DFT results

[DFT-r2SCAN] yttrium iridium boride (YIr4B4) [No. 137], nonmagnetic calculation: density = 13.93 g/cm³, cohesive energy = 6.93 eV/atom, states at Fermi level = 0.37 per eV per atom
[r2SCANh] baddeleyite-type niobium oxynitride [No. 14]: volume = 10.6 Å³/atom; vs observed: volume 10.65 Å³/atom (diffraction)